Relaxed structures from a DFT study of Rh on La's site in LaAlO3 (R-3c)

They can include metastable forms and reference structures, such as a clean host or a free molecule. Learned potentials proposed many of the starting structures, and made any amorphous part.

A periodic cell (Al40La39O120Rh, charge -2, atomic moments summing to 2 μB), relaxed in r2SCAN:
200
Lattice="-2.6844 -4.6495 13.1107 8.0532 7.7492 8.7405 -13.4219 1.5498 4.3702" pbc="T T T"
Al -0.007 0.009 0.016
O -1.355 2.291 3.237
La -5.374 0.01 3.27
O -2.92 0.002 3.271
O 1.419 2.517 3.312
Al -2.65 1.538 4.353
Al -8.06 1.558 4.365
La -2.625 -1.497 5.411
O -6.745 0.648 5.402
La -0.005 3.025 5.402
O -1.426 0.715 5.518
O -9.412 0.9 5.507
O -4.072 0.913 5.5
O -7.854 3.104 5.457
La -5.35 3.095 5.453
O -2.529 3.123 5.456
O 2.878 3.113 5.451
O 1.362 0.934 5.597
Al -10.738 0.019 6.542
Al -5.365 0.004 6.545
Al -0.004 0.017 6.533
Al 2.673 4.649 6.545
O -6.676 -0.902 7.589
O -1.306 -0.901 7.609
O -10.85 1.564 7.638
La -8.072 1.561 7.644
O -5.558 1.557 7.643
La -2.679 1.553 7.628
O -3.985 3.75 7.61
O 1.39 3.737 7.607
O -9.343 3.754 7.608
La 5.37 6.211 7.649
O -9.358 -0.646 7.684
O -3.995 -0.635 7.693
Rh -13.24 1.062 7.726
O -0.177 1.546 7.68
O -6.668 4.018 7.686
O -1.3 4.01 7.679
O 4.07 4.01 7.673
Al -8.061 -1.54 8.735
Al -2.687 -1.541 8.73
Al -10.766 3.094 8.729
Al -5.371 3.106 8.737
Al 0.001 3.105 8.733
O -1.379 -2.448 9.775
La -10.778 0.044 9.792
O -7.86 0.009 9.822
La -5.363 0.009 9.828
O -2.501 0.015 9.822
La -0.002 0.002 9.82
O -9.421 2.21 9.787
O -4.078 2.202 9.796
O 1.29 2.198 9.806
La -8.065 4.649 9.823
O -5.187 4.658 9.829
La -2.687 4.653 9.825
O 0.186 4.659 9.821
La 2.694 4.66 9.827
O -1.387 6.84 9.778
O 3.971 6.846 9.783
O 6.621 7.058 9.772
O -4.071 -2.182 9.868
O -13.271 -0.025 9.872
O -6.751 2.468 9.875
O -1.393 2.479 9.878
O 1.294 7.119 9.867
Al -5.375 -3.093 10.922
Al -8.056 1.554 10.92
Al -2.69 1.557 10.921
Al 2.679 1.551 10.922
Al -5.372 6.205 10.921
Al -0.004 6.204 10.915
Al 5.381 6.22 10.92
O -3.995 -3.745 12.033
O -10.934 -1.553 12.02
La -2.694 -1.554 12.024
La -13.432 -1.536 12.017
La -8.056 -1.546 12.013
O -5.561 -1.545 12.013
O -0.195 -1.541 12.007
O -9.363 0.645 11.959
O -3.991 0.646 11.965
O 1.387 0.637 11.976
La -10.745 3.105 12.015
O -8.233 3.102 12.021
La -5.377 3.112 12.023
O -2.882 3.103 12.021
La -0.007 3.105 12.011
O 2.495 3.099 12.022
O -6.669 5.295 11.975
O -1.303 5.288 11.965
O 4.045 5.297 11.956
O -3.983 5.566 12.049
O -5.545 7.757 11.989
La -2.698 7.761 12.005
O -0.194 7.752 12.008
O -12.054 0.893 12.071
O -6.676 0.908 12.056
O -1.301 0.918 12.054
O 1.373 5.562 12.055
Al -10.74 0 13.101
Al -5.373 0.001 13.108
Al -0.004 -0.005 13.107
Al -8.057 4.656 13.106
Al -2.696 4.657 13.108
Al 2.685 4.662 13.105
O -2.529 -3.039 14.11
O -9.43 -0.903 14.143
O -4.008 8.396 14.072
La -10.738 -3.096 14.192
O -7.857 -3.09 14.19
O -4.069 -0.88 14.154
O -6.756 -0.622 14.249
O -1.39 -0.631 14.237
La -2.687 1.532 14.205
O -10.555 1.552 14.196
La -8.052 1.553 14.205
O -5.185 1.569 14.185
O 0.186 1.558 14.192
La 2.687 1.553 14.195
O -6.767 3.746 14.167
O -1.394 3.742 14.16
O 3.978 3.741 14.154
O -9.448 4.014 14.242
O -4.084 4.033 14.243
O 1.293 4.022 14.237
O -7.898 6.195 14.193
O -2.488 6.203 14.196
La -0.003 6.215 14.195
O 2.879 6.204 14.196
La -5.384 6.271 14.222
La -5.295 -3.131 14.256
O -12.113 -0.645 14.257
Al -2.69 -1.591 15.306
Al -13.427 -1.544 15.299
Al -8.051 -1.55 15.286
Al -5.372 3.107 15.29
Al -0.001 3.106 15.288
O -9.375 -2.451 16.321
O -14.741 -2.446 16.313
O -6.668 2.187 16.341
O -1.292 2.199 16.347
O -3.975 6.811 16.329
O -12.057 -2.194 16.44
O -6.693 -2.196 16.434
La -10.756 -0.009 16.397
O -8.252 0.001 16.386
La -5.359 -0.023 16.381
O -2.861 0.016 16.375
La -0.01 0 16.383
O -9.352 2.461 16.418
O -3.977 2.462 16.415
O 1.393 2.473 16.413
O -5.555 4.635 16.4
La -2.687 4.646 16.376
La -8.061 4.67 16.379
O -0.189 4.654 16.385
La 2.689 4.666 16.372
O 5.179 4.653 16.385
O -6.732 7.025 16.426
Al -2.685 1.546 17.477
Al -8.057 1.553 17.473
Al 2.68 1.558 17.471
Al -5.385 6.185 17.482
O -12.133 0.635 18.528
O -1.401 0.639 18.534
O -6.769 0.652 18.536
O -4.071 5.294 18.523
O 1.3 5.302 18.519
La -13.489 -1.58 18.62
O -9.45 0.92 18.607
O -4.085 0.925 18.602
O 1.284 0.923 18.597
O -7.873 3.103 18.566
La -5.374 3.102 18.564
O -2.497 3.105 18.565
La 0.005 3.106 18.564
O 2.866 3.11 18.554
O -6.752 5.547 18.624
O -1.388 5.571 18.614
Al -10.745 0.002 19.657
Al -5.37 0.004 19.658
Al -8.056 4.658 19.66
Al -2.687 4.661 19.657
La -2.689 1.54 20.741
O -10.923 1.56 20.749
O -9.351 3.743 20.709
O -3.986 3.739 20.703
O 1.372 3.74 20.692
La -8.061 1.553 20.751
O -5.556 1.552 20.752
O -0.194 1.552 20.753
O -6.672 4.008 20.797
O -1.304 4.015 20.795
Al -5.37 3.103 21.839
Al 0.003 3.112 21.845
O -9.447 2.194 22.895
La -8.055 4.659 22.949
O -5.181 4.652 22.936
O -6.756 2.459 22.969

A periodic cell (Al40La39O120Rh, charge -2, atomic moments summing to 2 μB), relaxed in r2SCAN:
200
Lattice="-2.6844 -4.6495 13.1107 8.0532 7.7492 8.7405 -13.4219 1.5498 4.3702" pbc="T T T"
Al -0.015 0.01 0.019
O 1.467 2.479 3.232
La -5.368 0.002 3.275
O -2.89 -0.03 3.313
O -1.304 2.251 3.275
Al -2.649 1.533 4.351
Al -8.061 1.555 4.367
La -2.63 -1.498 5.41
La -0.013 3.024 5.401
O -2.584 3.143 5.417
O 2.817 3.147 5.409
O -6.806 0.677 5.504
O -9.474 0.929 5.453
O -4.127 0.938 5.457
La -5.356 3.094 5.453
O -1.476 0.73 5.591
O 1.315 0.954 5.561
Al -10.724 0.012 6.542
Al -5.365 0 6.549
Al -0.007 0.011 6.532
Al 2.671 4.647 6.55
O -6.617 -0.936 7.648
O -9.296 -0.687 7.583
O -3.936 -0.672 7.597
Rh -13.141 1.054 7.648
La -8.066 1.559 7.645
La -2.684 1.551 7.64
O -6.616 3.978 7.597
O -1.25 3.971 7.592
O 4.118 3.964 7.587
O -1.256 -0.925 7.665
O -10.773 1.533 7.685
O -5.501 1.52 7.694
O -0.131 1.512 7.721
O -9.292 3.732 7.66
O -3.937 3.724 7.658
O 1.436 3.712 7.654
O 2.548 6.164 7.693
La 5.369 6.2 7.651
Al -8.065 -1.542 8.741
Al -2.693 -1.542 8.731
Al -10.765 3.096 8.736
Al -5.374 3.105 8.74
Al -0.003 3.102 8.734
O 6.559 7.086 9.728
O -4.135 -2.151 9.824
La -10.791 0.048 9.804
O -7.926 0.046 9.773
La -5.375 0.011 9.829
O -2.563 0.044 9.784
La -0.01 0.004 9.821
O -6.805 2.493 9.834
O -1.445 2.501 9.839
La -8.074 4.652 9.826
O -5.248 4.69 9.786
La -2.695 4.657 9.832
O 0.125 4.688 9.779
La 2.688 4.66 9.835
O 1.233 7.143 9.819
O -1.445 -2.417 9.874
O -13.332 -0.008 9.853
O -4.133 2.24 9.891
O 1.235 2.231 9.893
O -9.474 2.252 9.888
O -1.448 6.872 9.877
O 3.907 6.876 9.88
Al -5.377 -3.097 10.929
Al -8.058 1.552 10.924
Al -2.693 1.556 10.926
Al 2.676 1.55 10.926
Al -5.375 6.203 10.926
Al -0.008 6.203 10.92
Al 5.377 6.221 10.925
O -3.933 -3.785 11.936
La -8.05 -1.551 12.02
La -2.691 -1.553 12.02
La -13.431 -1.537 12.018
O -9.308 0.615 12.015
O -3.942 0.619 12.013
O 1.433 0.61 12.023
O -12 0.86 11.987
O -6.622 0.863 11.96
O -1.252 0.878 11.968
La -10.747 3.099 12.011
La -5.375 3.109 12.026
La -0.006 3.098 12.015
O -6.619 5.271 12.026
O -1.252 5.258 12.017
O 4.096 5.263 12.008
O -3.93 5.523 11.959
O 1.426 5.524 11.966
O -5.487 7.721 12.047
La -2.699 7.757 12.016
O -10.876 -1.589 12.076
O -5.501 -1.586 12.073
O -0.141 -1.58 12.061
O -8.172 3.063 12.079
O -2.826 3.067 12.075
O 2.542 3.065 12.07
O -0.142 7.717 12.057
Al -10.743 0.001 13.108
Al -5.376 0 13.11
Al -0.007 -0.008 13.111
Al -8.058 4.654 13.113
Al -2.698 4.655 13.114
Al 2.681 4.657 13.109
O -7.925 -3.057 14.146
O -2.589 -3.007 14.069
O -5.253 1.604 14.138
La -10.746 -3.095 14.199
O -9.496 -0.868 14.248
O -12.178 -0.615 14.21
O -6.816 -0.595 14.204
O -1.441 -0.607 14.201
La -2.696 1.53 14.207
O -10.612 1.584 14.158
La -8.062 1.559 14.209
O 0.127 1.588 14.151
La 2.677 1.553 14.2
O -9.499 4.037 14.204
O 1.236 4.046 14.197
O -4.136 4.062 14.206
O -7.957 6.229 14.151
O -2.551 6.237 14.151
La -0.007 6.211 14.197
O 2.815 6.231 14.155
La -5.392 6.268 14.232
O -4.072 8.44 14.182
La -5.306 -3.126 14.258
O -4.125 -0.836 14.251
O -6.82 3.789 14.266
O -1.448 3.779 14.257
O 3.917 3.768 14.251
Al -2.694 -1.593 15.31
Al -13.43 -1.545 15.301
Al -8.056 -1.549 15.29
Al -5.375 3.108 15.295
Al -0.003 3.103 15.294
O -11.993 -2.227 16.34
O -6.64 -2.227 16.345
O -9.306 2.423 16.338
O -3.929 2.419 16.326
O 1.443 2.43 16.324
O -6.682 6.997 16.347
O -14.682 -2.479 16.369
O -9.317 -2.482 16.38
La -10.754 -0.012 16.395
O -8.199 -0.033 16.437
La -5.354 -0.03 16.387
O -2.805 -0.021 16.429
La -0.005 -0.006 16.384
O -6.62 2.16 16.388
O -1.247 2.172 16.393
La -2.684 4.637 16.386
O -0.131 4.616 16.441
O 5.232 4.617 16.435
La -8.058 4.665 16.385
La 2.695 4.658 16.376
O -3.923 6.791 16.389
O -5.495 4.604 16.453
Al -8.058 1.55 17.478
Al -2.688 1.543 17.481
Al 2.678 1.557 17.476
Al -5.391 6.19 17.494
O -10.599 -1.518 18.527
O -7.933 3.129 18.529
O -2.559 3.139 18.518
O 2.801 3.145 18.509
La -13.497 -1.576 18.622
O -12.183 0.672 18.619
O -6.821 0.682 18.628
O -1.452 0.678 18.627
O -9.502 0.941 18.566
O -4.136 0.947 18.565
O 1.235 0.944 18.56
La -5.38 3.103 18.571
La -0.002 3.104 18.57
O -4.135 5.325 18.627
O 1.232 5.339 18.631
O -6.817 5.568 18.577
O -1.454 5.604 18.567
Al -10.746 -0.001 19.661
Al -5.371 -0.001 19.662
Al -8.06 4.655 19.666
Al -2.691 4.659 19.662
La -2.685 1.532 20.745
O 1.43 3.707 20.749
O -6.616 3.971 20.707
O -1.244 3.976 20.695
O -10.865 1.526 20.799
La -8.06 1.548 20.755
O -5.502 1.517 20.802
O -9.301 3.714 20.76
O -3.93 3.706 20.758
Al -5.372 3.101 21.846
Al 0 3.108 21.848
O -6.813 2.485 22.93
O -5.24 4.682 22.896
O -9.501 2.233 22.991
La -8.064 4.656 22.952

A periodic cell (Al40La39O120Rh, charge -3, atomic moments summing to 1 μB), relaxed in r2SCAN:
200
Lattice="-2.6844 -4.6495 13.1107 8.0532 7.7492 8.7405 -13.4219 1.5498 4.3702" pbc="T T T"
Al 0.004 0.007 0.013
Rh -0.298 -0.231 3.128
O -2.979 0.001 3.267
O 1.438 2.493 3.273
Al -2.663 1.54 4.357
Al -8.062 1.552 4.371
La -2.588 -1.491 5.383
O -6.777 0.636 5.448
La -0.008 3.001 5.392
O -9.438 0.886 5.463
O -4.105 0.924 5.477
O -7.882 3.095 5.467
La -5.355 3.087 5.46
O -2.555 3.115 5.47
O 2.843 3.102 5.452
O -1.458 0.717 5.557
O 1.337 0.912 5.562
Al -5.358 -0.003 6.549
Al 0.003 -0.001 6.522
Al 2.669 4.64 6.545
Al -10.763 0.021 6.568
O -6.629 -0.919 7.636
O -9.302 -0.665 7.637
O -10.731 1.542 7.649
La -8.087 1.549 7.646
La -2.678 1.549 7.635
O -1.268 4.009 7.649
O 4.096 4.003 7.638
La 5.371 6.198 7.648
O -1.271 -0.897 7.655
O -3.956 -0.633 7.659
O -0.148 1.544 7.673
O -5.53 1.55 7.652
O -3.958 3.747 7.652
O 1.422 3.732 7.651
O -9.315 3.761 7.655
O -6.637 4.019 7.655
Al -8.056 -1.55 8.742
Al -2.686 -1.545 8.727
Al -10.773 3.069 8.726
Al -5.374 3.1 8.742
Al 0.001 3.097 8.734
O 6.59 7.05 9.736
O -1.413 -2.456 9.813
O -4.105 -2.183 9.831
La -10.808 0.045 9.768
O -7.877 0.003 9.827
La -5.365 0.006 9.828
O -2.525 0.009 9.83
La -0.003 -0.005 9.814
O -9.45 2.208 9.844
O -4.109 2.197 9.839
O 1.261 2.185 9.841
O -6.783 2.468 9.845
O -1.421 2.473 9.846
La -8.074 4.637 9.827
La -2.692 4.648 9.831
O 0.163 4.647 9.828
La 2.692 4.649 9.832
O -5.21 4.652 9.835
O -1.419 6.821 9.814
O 3.934 6.821 9.811
O 1.258 7.112 9.826
O -13.281 -0.076 9.933
Al -5.372 -3.1 10.929
Al -8.055 1.547 10.927
Al 2.682 1.547 10.928
Al -2.689 1.554 10.926
Al -5.373 6.2 10.932
Al -0.006 6.196 10.918
Al 5.358 6.203 10.922
O -3.957 -3.746 11.997
O -10.908 -1.561 12.029
La -8.051 -1.552 12.018
La -2.689 -1.556 12.021
La -13.428 -1.54 12.01
O -5.536 -1.545 12.013
O -0.172 -1.544 12.009
O -9.317 0.632 12.014
O -3.956 0.643 12.005
O 1.42 0.625 12.014
O -12.012 0.902 12.049
O -6.636 0.913 12.022
O -1.268 0.919 12.023
La -10.744 3.091 12.005
O -8.206 3.097 12.032
La -5.377 3.119 12.036
O -2.855 3.102 12.023
La -0.005 3.103 12.018
O 2.507 3.092 12.026
O -6.643 5.291 12.011
O -1.272 5.281 12.008
O 4.071 5.275 11.988
O -3.95 5.56 12.012
O 1.402 5.555 12.02
O -0.164 7.748 12.004
O -5.525 7.758 11.987
La -2.692 7.753 12.021
La 2.658 7.753 12.018
Al -10.737 -0.005 13.104
Al -5.371 -0.001 13.109
Al -0.001 -0.012 13.11
Al -8.052 4.654 13.113
Al -2.699 4.655 13.117
Al 2.686 4.656 13.11
O -2.549 -3.026 14.096
O -4.004 8.388 14.07
O -7.881 -3.101 14.202
O -9.468 -0.919 14.19
O -4.096 -0.877 14.186
O -12.148 -0.643 14.224
O -6.79 -0.625 14.212
O -1.416 -0.624 14.209
O -10.57 1.544 14.208
La -2.69 1.531 14.21
La -8.053 1.553 14.209
O -5.21 1.566 14.192
O 0.173 1.554 14.195
La 2.688 1.55 14.197
O -6.798 3.738 14.211
O -1.418 3.731 14.197
O 3.947 3.728 14.194
O -9.479 4.014 14.212
O -4.109 4.025 14.211
O 1.265 4.023 14.209
O -7.926 6.193 14.191
O -2.513 6.194 14.204
La -0.018 6.212 14.209
O 2.862 6.2 14.196
La -5.283 -3.145 14.274
La -5.372 6.316 14.285
Al -8.052 -1.554 15.291
Al -2.689 -1.58 15.301
Al -13.427 -1.548 15.301
Al -5.367 3.108 15.295
Al 0.006 3.1 15.294
O -14.709 -2.449 16.344
O -9.344 -2.454 16.372
O -4.033 -2.32 16.385
O -12.021 -2.193 16.404
O -6.67 -2.179 16.412
La -10.753 -0.017 16.396
O -8.232 0.003 16.385
La -5.351 -0.024 16.386
O -2.824 0.015 16.375
La -0.005 -0.014 16.384
O -6.638 2.186 16.384
O -1.251 2.185 16.387
O -9.323 2.463 16.394
O -3.942 2.451 16.384
O 1.431 2.47 16.381
O -5.516 4.624 16.413
La -2.68 4.642 16.387
O -0.154 4.64 16.394
O 5.207 4.647 16.388
La -8.041 4.666 16.388
La 2.7 4.665 16.374
O -3.903 6.762 16.394
O -6.712 6.98 16.398
Al -8.056 1.548 17.477
Al -2.679 1.537 17.481
Al 2.684 1.552 17.473
Al -5.36 6.212 17.485
La -13.498 -1.606 18.636
O -12.162 0.624 18.564
O -6.8 0.639 18.573
O -1.431 0.62 18.569
O -9.48 0.914 18.574
O -4.112 0.92 18.571
O 1.255 0.915 18.562
O -7.896 3.092 18.577
La -5.373 3.11 18.563
O -2.51 3.092 18.574
La 0.005 3.099 18.571
O 2.844 3.102 18.559
O -4.1 5.266 18.575
O 1.264 5.287 18.569
O -6.778 5.531 18.59
O -1.42 5.571 18.58
Al -10.746 -0.004 19.661
Al -5.369 -0.001 19.662
Al -8.051 4.654 19.664
Al -2.682 4.656 19.663
La -2.682 1.534 20.741
O -0.173 1.548 20.746
O -10.896 1.558 20.747
O -9.315 3.736 20.75
O 1.411 3.728 20.737
La -8.057 1.549 20.757
O -5.533 1.546 20.753
O -3.944 3.723 20.752
O -6.635 4.004 20.766
O -1.263 4.019 20.762
Al -5.368 3.095 21.846
Al 0.006 3.104 21.848
O -9.478 2.182 22.931
O -6.789 2.454 22.935
O -5.2 4.642 22.943
La -2.689 4.649 22.938
La -8.053 4.652 22.953

A periodic cell (Al16La15O48Rh, charge -3, atomic moments summing to 1 μB), relaxed in r2SCAN with forces of up to 0.16 eV/Å left:
80
Lattice="-5.3688 3.0997 8.7405 -5.3688 -3.0997 -8.7405 0 -6.1993 8.7405" pbc="T T T"
Rh -5.726 -3.129 -5.461
Al -8.032 -1.551 -4.36
Al -2.71 -1.579 -4.378
O -5.208 -4.718 -3.167
O -6.81 -2.402 -3.19
O -4.019 -2.193 -3.172
Al -5.352 -3.101 -2.199
La -5.376 -6.197 -1.079
O -6.641 -3.992 -1.075
La -2.662 -1.553 -1.086
La -8.041 -1.544 -1.075
O -5.513 -1.55 -1.075
O -3.958 -3.742 -1.043
Al -10.721 -0.001 0.037
Al -5.343 0.004 0.01
O -5.21 -7.674 0.998
O -9.387 -0.901 1.015
O -1.441 -0.694 1.03
O -6.769 -5.53 1.095
O -4.084 -5.275 1.136
O -7.884 -3.088 1.104
La -5.373 -3.108 1.106
O -2.497 -3.124 1.095
O -4.079 -0.944 1.076
O -6.741 -0.655 1.11
Al -5.353 -6.225 2.207
Al -2.667 -1.558 2.196
Al -8.079 -1.525 2.217
O -6.678 -7.021 3.279
O -3.909 -6.787 3.292
La -8.024 -4.66 3.288
O -5.522 -4.656 3.306
La -2.661 -4.637 3.294
O -9.278 -2.523 3.283
O -3.956 -2.491 3.252
O -1.307 -2.291 3.297
O -6.626 -2.221 3.293
O -8.057 -0.005 3.293
La -5.412 0 3.292
O -2.995 -0.007 3.29
Al -10.721 -3.078 4.374
Al -5.351 -3.102 4.393
La -5.353 -6.298 5.412
O -9.453 -4.019 5.45
La -8.116 -1.501 5.412
La -2.58 -1.502 5.395
O -7.864 -6.172 5.476
O -2.51 -6.205 5.465
O -4.094 -4.027 5.467
O -1.396 -3.769 5.491
O -6.771 -3.696 5.512
O -5.15 -1.536 5.455
O -6.744 0.657 5.473
O -4.072 0.94 5.506
Al -2.687 -4.655 6.571
Al -8.04 -4.636 6.572
Al -5.343 -0.006 6.568
O -9.33 -5.561 7.619
O -3.949 -5.571 7.642
O -1.268 -5.314 7.65
O -6.638 -0.935 7.623
O -6.633 -5.272 7.691
O -8.243 -3.105 7.665
La -5.339 -3.096 7.662
O -2.835 -3.108 7.668
O -3.949 -0.643 7.672
O -5.511 1.538 7.661
Al -8.041 -1.565 8.749
Al -2.689 -1.549 8.751
O -6.775 -2.499 9.817
La -8.121 -4.71 9.902
O -5.149 -4.659 9.856
La -2.579 -4.705 9.925
O -4.095 -2.17 9.858
La -5.352 0.099 9.911
Al -5.351 -3.101 10.928
O -6.631 -3.99 12.017
O -5.524 -1.56 12.028
O -3.954 -3.72 12.061
La -5.367 -3.107 14.215

A periodic cell (Al40La39O120Rh, charge -3, atomic moments summing to 1 μB), relaxed in r2SCAN:
200
Lattice="-2.6844 -4.6495 13.1107 8.0532 7.7492 8.7405 -13.4219 1.5498 4.3702" pbc="T T T"
Al 0 0.005 0.021
O -2.99 0.004 3.273
Rh -0.386 -0.02 3.265
O -1.327 2.308 3.278
O 1.449 2.511 3.269
Al -2.677 1.549 4.364
Al -8.064 1.554 4.372
La -2.589 -1.491 5.382
La -0.004 2.999 5.392
O -6.787 0.637 5.456
O -9.451 0.888 5.454
O -4.113 0.934 5.476
O -7.888 3.097 5.469
La -5.361 3.094 5.462
O -2.552 3.119 5.466
O 2.84 3.104 5.457
O -1.463 0.715 5.562
O 1.34 0.911 5.565
Al 0.004 -0.001 6.53
Al 2.67 4.643 6.547
Al -10.771 0.027 6.571
Al -5.36 0.001 6.551
O -6.629 -0.918 7.64
O -9.306 -0.665 7.634
O -10.721 1.55 7.65
La -8.088 1.55 7.647
La -2.679 1.551 7.64
O -1.267 4.013 7.648
O 4.099 4.007 7.638
La 5.372 6.199 7.65
O -1.267 -0.894 7.666
O -3.955 -0.63 7.657
O -0.146 1.546 7.675
O -5.53 1.553 7.655
O -3.954 3.747 7.654
O 1.424 3.737 7.656
O -9.309 3.767 7.664
O -6.634 4.022 7.652
Al -8.059 -1.546 8.744
Al -2.687 -1.542 8.728
Al -10.772 3.073 8.727
Al -5.374 3.102 8.743
Al 0.002 3.101 8.735
O 6.584 7.044 9.727
O -1.42 -2.457 9.822
O -4.11 -2.181 9.827
O -7.88 0.007 9.827
La -5.366 0.009 9.829
O -2.529 0.012 9.831
La -0.004 -0.002 9.818
La -10.815 0.053 9.768
O -9.45 2.212 9.849
O -4.111 2.2 9.842
O 1.258 2.187 9.847
O -6.786 2.472 9.843
O -1.424 2.475 9.843
La -8.074 4.64 9.829
O 0.159 4.65 9.83
O -5.211 4.654 9.834
La -2.691 4.652 9.831
La 2.694 4.651 9.833
O -1.423 6.825 9.819
O 3.932 6.819 9.815
O 1.255 7.114 9.824
O -13.285 -0.08 9.946
Al -5.373 -3.098 10.93
Al -8.056 1.55 10.928
Al 2.683 1.549 10.93
Al -2.689 1.555 10.928
Al -5.373 6.201 10.93
Al -0.007 6.199 10.919
Al 5.373 6.207 10.924
O -3.953 -3.749 11.99
O -10.909 -1.557 12.029
La -2.69 -1.555 12.019
La -13.43 -1.538 12.012
La -8.05 -1.548 12.021
O -5.531 -1.544 12.014
O -0.172 -1.543 12.011
O -9.315 0.634 12.019
O -3.953 0.646 12.012
O 1.423 0.628 12.02
O -6.633 0.914 12.019
O -1.264 0.923 12.02
La -10.743 3.096 12.008
O -8.204 3.099 12.033
La -5.378 3.119 12.033
O -2.852 3.103 12.024
La -0.003 3.105 12.018
O 2.509 3.095 12.028
O -6.637 5.292 12.017
O -1.269 5.284 12.014
O 4.082 5.274 11.995
O -3.947 5.56 12.008
O 1.406 5.557 12.016
O -5.517 7.756 11.991
La -2.697 7.756 12.028
O -0.164 7.75 12.006
La 2.653 7.753 12.018
O -12.01 0.907 12.051
Al -10.738 -0.003 13.106
Al -5.372 0.001 13.111
Al -0.002 -0.009 13.111
Al -8.053 4.654 13.114
Al -2.699 4.657 13.116
Al 2.687 4.659 13.112
O -2.554 -3.015 14.086
O -4.029 8.391 14.1
O -7.883 -3.099 14.205
O -9.473 -0.92 14.194
O -4.103 -0.873 14.197
O -12.153 -0.64 14.221
O -6.797 -0.618 14.208
O -1.422 -0.615 14.205
O -10.572 1.545 14.212
La -2.689 1.537 14.21
La -8.055 1.556 14.21
O -5.213 1.567 14.194
O 0.17 1.559 14.195
La 2.687 1.552 14.199
O -6.799 3.738 14.213
O -1.422 3.737 14.202
O 3.941 3.728 14.201
O -9.481 4.014 14.21
O -4.114 4.027 14.206
O 1.261 4.028 14.207
O -7.924 6.19 14.195
O -2.524 6.197 14.204
La -0.021 6.215 14.211
O 2.858 6.205 14.196
La -5.279 -3.147 14.277
La -5.376 6.302 14.273
Al -8.051 -1.551 15.292
Al -2.685 -1.57 15.297
Al -13.428 -1.547 15.303
Al -5.367 3.11 15.295
Al 0.004 3.104 15.295
O -14.701 -2.455 16.355
O -9.338 -2.451 16.38
O -12.014 -2.189 16.398
O -6.659 -2.168 16.409
La -10.755 -0.014 16.398
O -8.232 0.007 16.384
La -5.353 -0.015 16.388
O -2.828 0.018 16.375
La -0.002 -0.005 16.386
O -6.634 2.187 16.388
O -1.252 2.189 16.39
O -9.32 2.467 16.394
O -3.94 2.458 16.382
O 1.432 2.473 16.379
O -5.513 4.63 16.406
O -0.155 4.643 16.396
La -8.04 4.671 16.388
La -2.685 4.651 16.389
La 2.701 4.667 16.375
O 5.211 4.651 16.388
O -3.915 6.781 16.392
O -6.693 6.996 16.384
Al -2.68 1.542 17.482
Al -8.058 1.551 17.478
Al 2.684 1.555 17.474
Al -5.364 6.222 17.478
La -13.505 -1.605 18.641
O -12.167 0.626 18.571
O -6.804 0.641 18.576
O -1.434 0.624 18.572
O -9.484 0.915 18.57
O -4.116 0.927 18.57
O 1.252 0.916 18.559
O -7.9 3.093 18.58
La -5.375 3.114 18.565
O -2.511 3.096 18.576
La 0.005 3.102 18.572
O 2.839 3.105 18.559
O -4.102 5.269 18.571
O 1.26 5.29 18.574
O -6.785 5.531 18.578
O -1.423 5.575 18.579
Al -10.748 -0.001 19.663
Al -5.368 0.002 19.661
Al -8.053 4.657 19.664
Al -2.682 4.661 19.663
La -2.683 1.536 20.741
O -10.891 1.562 20.748
O -0.172 1.552 20.746
O 1.413 3.731 20.741
O -5.532 1.549 20.755
La -8.057 1.552 20.757
O -9.313 3.739 20.756
O -3.944 3.727 20.754
O -6.632 4.008 20.761
O -1.261 4.024 20.762
Al -5.369 3.098 21.847
Al 0.007 3.106 21.851
O -9.48 2.186 22.936
O -6.793 2.457 22.932
O -5.204 4.644 22.946
La -2.691 4.65 22.941
La -8.054 4.653 22.955

A periodic cell (Al16La15O48Rh, charge -1, atomic moments summing to 1 μB), relaxed in r2SCAN with forces of up to 0.21 eV/Å left:
80
Lattice="-5.3688 3.0997 8.7405 -5.3688 -3.0997 -8.7405 0 -6.1993 8.7405" pbc="T T T"
Rh -4.926 -2.849 -4.784
O -5.23 -4.532 -3.469
O -6.517 -2.277 -3.495
O -3.823 -2.24 -3.001
Al -5.365 -3.105 -2.145
O -6.844 -3.927 -1.343
La -5.366 -6.229 -1.088
La -8.074 -1.546 -1.098
O -4.18 -3.981 -0.993
O -5.518 -1.611 -1.031
La -2.627 -1.526 -1.037
Al -0.006 -0.009 0.03
O -5.315 -7.669 0.942
O -6.561 -5.331 0.948
O -9.273 -0.778 0.917
O -2.633 -3.079 1.015
O -7.897 -3.044 0.98
O -3.951 -0.746 0.973
La -5.357 -3.097 1.107
O -1.311 -0.795 1.095
O -3.881 -5.452 1.263
O -6.627 -0.694 1.27
Al -5.394 -6.24 2.166
Al -8.097 -1.562 2.169
Al -2.638 -1.528 2.17
O -6.911 -6.875 3.079
O -9.432 -2.525 3.068
O -4.121 -2.344 3.124
La -2.667 -4.624 3.24
La -5.328 -0.004 3.248
O -5.421 -4.697 3.322
La -8.052 -4.646 3.26
O -1.476 -2.462 3.317
O -8.274 -0.072 3.349
O -2.847 -0.024 3.275
O -4.211 -7.126 3.38
O -6.799 -2.354 3.362
Al -5.349 -3.096 4.363
O -2.554 -6.115 5.325
O -3.899 -3.813 5.348
O -6.548 0.828 5.289
O -7.949 -6.176 5.414
La -5.38 -6.177 5.447
O -9.288 -3.812 5.376
La -8.032 -1.571 5.443
O -5.264 -1.515 5.403
La -2.638 -1.526 5.36
O -6.592 -3.853 5.596
O -1.218 -3.769 5.611
O -3.85 0.767 5.604
Al -2.675 -4.632 6.529
Al -5.348 -0.007 6.531
Al -8.039 -4.647 6.554
O -4.128 -5.492 7.449
O -9.486 -5.446 7.5
O -6.845 -0.78 7.456
O -5.437 1.52 7.637
O -6.815 -5.469 7.741
O -1.437 -5.473 7.683
O -2.789 -3.159 7.716
O -8.122 -3.139 7.693
La -5.343 -3.094 7.655
O -4.158 -0.831 7.763
Al -5.378 -6.192 8.728
Al -8.048 -1.563 8.729
Al -2.68 -1.55 8.718
O -5.229 -4.595 9.742
O -6.565 -2.245 9.706
La -8.126 -4.7 9.826
La -2.63 -4.678 9.841
La -5.375 0.057 9.838
O -3.889 -2.285 10.001
Al -5.363 -3.104 10.903
O -6.865 -3.941 11.784
O -4.177 -3.937 12.135
O -5.492 -1.638 12.098
Al -2.654 -4.657 13.049
Al -5.355 0.022 13.045
Al -7.994 -4.621 13.108
La -5.334 -3.081 14.205
